Simulation summary

Crystal	Space group	System	Theory	Volume [Å³/atom]	observed
tetragonal LaPd2Al2	I4/mmm	-	r2SCAN	19.9	-
monoclinic Ba2NdBiO6	P2_1/c	-	PBE	17.1	-
trigonal LiPdRhF6	P-31c	-	PBE	12.4	-
Cu6SnWS8	F-43m	-	r2SCAN	21.0	-
B1 ScN	-	-	r2SCAN	11.4	volume 11.46 Å³/atom (diffraction)
hexagonal UAuSn	P-6m2	-	r2SCAN	24.3	-
trigonal Mn3Nb6O11	P-3m1	-	r2SCAN	12.2	-
monoclinic Cs2KOF	C2/m	-	r2SCAN	28.3	-
cubic InMo4S8	F-43m	-	r2SCAN	18.9	-
rhombohedral BiZrO3F3	R3	non-spin-polarized	r2SCAN	15.5	-
NaRe2O7	I4/mmm	-	r2SCAN	11.9	-
orthorhombic Eu(OCN)2	Fdd2	-	r²SCAN+rVV10	13.8	-
C6H9PN2	Cm	-	r²SCAN+D4	13.7	-
Ga4SiSe4	I-4	-	PBE	25.2	-
tetragonal Ag2HgI4	I-4	-	PBE	40.0	volume 36.01 Å³/atom (diffraction)
monoclinic RbUF4	P2_1/m	-	r2SCAN	16.8	-